Computed values

r2SCAN+U run on lithiomarsturite (LiCa2Mn2Si5O15H) finished: formation energy = -2.9 eV per atom
DFT-r2SCAN run on Fe2Mg5O8 (P-3m1) finished: formation energy = -2.5 eV per atom
r2SCAN+rVV10 run on InCuBiSe4 (R-3m) finished: formation energy = -0.5 eV per atom
r2SCANh run on RhLiS2 (P-3m1) finished: formation energy = -1.0 eV per atom
r2SCAN+rVV10 run on YC (yttrium monocarbide) (C2/m) finished: formation energy = -0.4 eV per atom
DFT-r2SCAN run on ZrK2Rb2Po4 (P23) finished: formation energy = -1.1 eV per atom
DFT-r2SCAN run on Hf2GeN4 (Pnma) finished: formation energy = -1.1 eV per atom
r2SCAN+U run on RuSiO5 (P2) finished: formation energy = -1.7 eV per atom
DFT-r2SCAN run on V6PS (Pm-3) finished: formation energy = -0.6 eV per atom
r2SCAN+rVV10 run on Hf3Te5 (C2/m) finished: formation energy = -0.9 eV per atom
DFT-r2SCAN run on Ag3HSe2O8 (P-1) finished: formation energy = -0.6 eV per atom
r2SCAN+U run on MoCa2O4 (Pbca) finished: formation energy = -2.8 eV per atom
DFT-r2SCAN run on NaTaWN4 (P21) finished: formation energy = -0.8 eV per atom
DFT-r2SCAN run on MnCo3GaAl (P3m1) finished: formation energy = -0.3 eV per atom
DFT-r2SCAN run on Ti2GeO2 (C2/m) finished: formation energy = -2.2 eV per atom
r2SCAN+rVV10 run on Cu5Se3 (P21) finished: formation energy = -0.1 eV per atom
DFT-r2SCAN run on SnAgCoGe2 (P-421m) finished: formation energy = 0.2 eV per atom
r2SCAN+rVV10 run on SnGd2O4 (Pnma) finished: formation energy = -3.1 eV per atom
r2SCAN+rVV10 run on AuBr (P42/ncm), no spin finished: formation energy = -0.1 eV per atom [experiment: AuBr (P42/ncm): formation enthalpy = -14 kJ/mol (powder, 298.15 K, evaluated thermochemical table)]
DFT-r2SCAN run on CaY2HfSe6 (C2/m) finished: formation energy = -2.0 eV per atom
r2SCAN+rVV10 run on Sn2SiO6 (P21) finished: formation energy = -2.3 eV per atom
r2SCAN+U+rVV10 run on VSeF2 (Pmmn) finished: formation energy = -2.2 eV per atom
r2SCAN+rVV10 run on Mn2TiK4As4 (I-42m) finished: formation energy = -0.7 eV per atom
DFT-r2SCAN run on GaCo6Ge (Fm-3m) finished: formation energy = 0.0 eV per atom
DFT-r2SCAN run on GaAg3I4 (Cmcm) finished: formation energy = -0.3 eV per atom
r2SCAN+rVV10 run on MoSnO3 (P21/c) finished: formation energy = -1.8 eV per atom
r2SCAN+U run on Co2Cu4O5 (Pc) finished: formation energy = -0.7 eV per atom
DFT-r2SCAN run on In4B (P2/m) finished: formation energy = 0.1 eV per atom
r2SCAN+U+rVV10 run on Co2Bi2O5 (I-4) finished: formation energy = -1.2 eV per atom
DFT-r2SCAN run on V3TaSr4O12 (Im-3m) finished: formation energy = -3.1 eV per atom
r2SCAN+rVV10 run on SnTeO4 (C2) finished: formation energy = -1.4 eV per atom
DFT-PBEsol run on Mn2Ti3H2 (I4/mmm) finished: formation energy = -0.3 eV per atom